Computed values

At the r2SCAN+SOC level, LuPdCuSn (F-43m) shows a density of states within about 0.2 eV of the Fermi energy of 0.305 states/eV per atom and a mean carrier speed at the Fermi energy of 6.761 10⁵ m/s.

At the DFT (PBEsol) level, the scandium indium oxide Sc6In2O (Fm-3m, no. 225) shows an incompressibility of 83 GPa.

According to DFT (PBEsol), InAl3N3As (R3m, no. 160) (-0.75% biaxial strain in the (0001) plane) has a V/N of 14.0 A^3/atom.

According to OFR2, Ga6NP4As (P3m1) has a heat of formation of -0.35 eV per atom.

According to r2SCAN+SOC, LaScCS (R3m, no. 160) has a theoretical VBM–CBM gap of 0.47 eV.

According to DFT (r2SCAN), RbAuH2I4 (I222) has a min. optical phonon freq. at Γ (imag. as negative) of -42.39 cm^-1, an orientationally averaged electronic relative permittivity εr,∞ of 4.144 and a directionally averaged long-wavelength refractive index of 2.036.

At the PET-OMAD-S (machine-learned potential) level, Li4OI2 (I4/mmm, no. 139) shows a polycrystalline shear modulus in the Voigt-Reuss-Hill approximation of 23.87 GPa, an E_Hill of 55.58 GPa, a c11 of 52.37 GPa, a c12 of 21.25 GPa, a c13 of 16.09 GPa and a c33 of 40.10 GPa.

According to MACE-MPA-0 (machine-learned potential), intermetallic BaZrPt (P4/nmm, no. 129) has a min. optical phonon freq. at Γ (imag. as negative) of 43.14 cm^-1.

At the DFT (r2SCAN) level, WC-type vanadium nitride (P-6m2, no. 187) shows a V/N of 8.5 A^3/atom. Experimentally, VN (Fm-3m) has a volume of 8.82 Å³/atom (293 K, diffraction).

At the hybrid DFT (HSE06) level, zinc molybdate (P21/c, no. 14) (-1.5% biaxial strain in the (001) plane) shows a theoretical VBM–CBM gap of 5.81 eV. Measurements on unstrained ZnMoO4 (P2/c) find a band gap of 3.17 eV (powder, diffuse reflectance).

At the DFT (r2SCAN) level, AlScGe2O7 (C2) (remark: without LO-TO splitting) shows an ω_max(Γ) of 949 cm^-1.

According to DFT (r2SCAN), HgCuSTe (R3m, no. 160) has a density of states within about 0.2 eV of the Fermi energy of 0.604 states/eV per atom.

At the DD-PBE0 level, BaCdMgTe3 (Cmcm) shows a theoretical VBM–CBM gap of 1.63 eV.

At the WC level, HgAs4Sb4S (R3m) (remark: doubtful: it includes the strain energy of another functional's geometry) shows a heat of formation of 0.12 eV per atom.

At the PBEsol+DMFT level, titanium nitride (F-43m, no. 216) shows a largest paramagnetic-state d-shell local moment at long times of 0.064 μ_B, a maximum equal-time d-shell moment of 1.405 μ_B and a quasi-particle mass in units of the bare band mass of 1.149.

At the PBEsol+DMFT level, intermetallic Zr2ScFe3Pt6 (C2/m, no. 12) shows a largest paramagnetic-state d-shell local moment at long times of 2.274 μ_B and a maximum equal-time d-shell moment of 2.563 μ_B.